First-principles data

formula, space group, measured, method, K0 [GPa]
F20 Pb7 Sb2, "Imm2, No. 44", -, r2SCAN+rVV10, 56
Ga1 Li1 Se4 Si1, "I-4, No. 82", -, r2SCAN+rVV10, 34
Be1 Cs8 O16 Ti4 Zn3, "C2, No. 5", -, r2SCAN, 57
NaBiO2, C2/c, -, r2SCAN, 48
Ba5 F1 H12 K1 O1 Ru2, "P4/m, No. 83", -, r2SCAN, 50
Na2 O3 P1, "C2/m, No. 12", -, r2SCAN+rVV10, 49
Al2 La8 Lu1 O24 Sc5, "P-1, No. 2", -, r2SCAN, 167
P2-type NaCoO2, -, -, r2SCAN+U, 158
Ba11AlAs9, Iba2, -, r2SCAN+rVV10, 33
Ag1 Au1 La2 O6, "C2/m, No. 12", -, r2SCAN, 115
I4 Li2 Zn1, "Fd-3m, No. 227", -, r2SCAN+rVV10, 25
ordered MoTe1.25Se0.75, "R3m, No. 160", -, r2SCAN+rVV10, 42
Co3 Fe8 Ni1, "P4/mmm, No. 123", -, r2SCAN, 198
Al2 B5, "C2/m, No. 12", -, r2SCAN, 190
Cs1 Sb1 Zn1, "P6_3/mmc, No. 194", -, r2SCAN+rVV10, 29
Co2 Hf2 Sb1 Sn1, "P321, No. 150", -, r2SCAN, 144
Ga1 Li2 Mg1, "F-43m, No. 216", -, r2SCAN, 37
ordered NaTa0.5Nb0.5O2, "Pmma, No. 51", -, r2SCAN, 166
Mg2IrTcO6, P-1, -, r2SCAN, 171
Ge2 Pt1, "Fm-3m, No. 225", -, r2SCAN, 130
Ir3 O20 Sn7, "Cmmm, No. 65", -, r2SCAN, 228
tetragonal Ni3P, -, "bulk modulus = 195 GPa (295 K, synchrotron XRD in a diamond anvil cell with neon)", r2SCAN, 221
Cs1 Sc1 Te2, "R-3m, No. 166", -, r2SCAN+rVV10, 34
As2 Cu2 Ge3 Te2, "Cmc2_1, No. 36", -, r2SCAN+rVV10, 66
Bi1 I1 O7 S1, "P2_1/c, No. 14", -, r2SCAN, 37
Cu1 O4 Re1, "P3_121, No. 152", "Cu1 O4 Re1 (I41cd): bulk modulus = 26 GPa (295 K, synchrotron X-ray diffraction in a diamond anvil cell with helium)", r2SCAN+U, 7
C4 Si3, "Pna2_1, No. 33", -, r2SCAN, 81
Co3Mn7O11, P21, -, r2SCAN+U, 122
WSiTe, P4/nmm, -, r2SCAN+D4, 67
ThCr2Si2-type LaNi2As2, -, -, r2SCAN, 93
In1 La1 O8 W2, "I-4, No. 82", -, r2SCAN, 68
H4 O1 Pd1 Sr3, "P4/mmm, No. 123", -, r2SCAN+rVV10, 63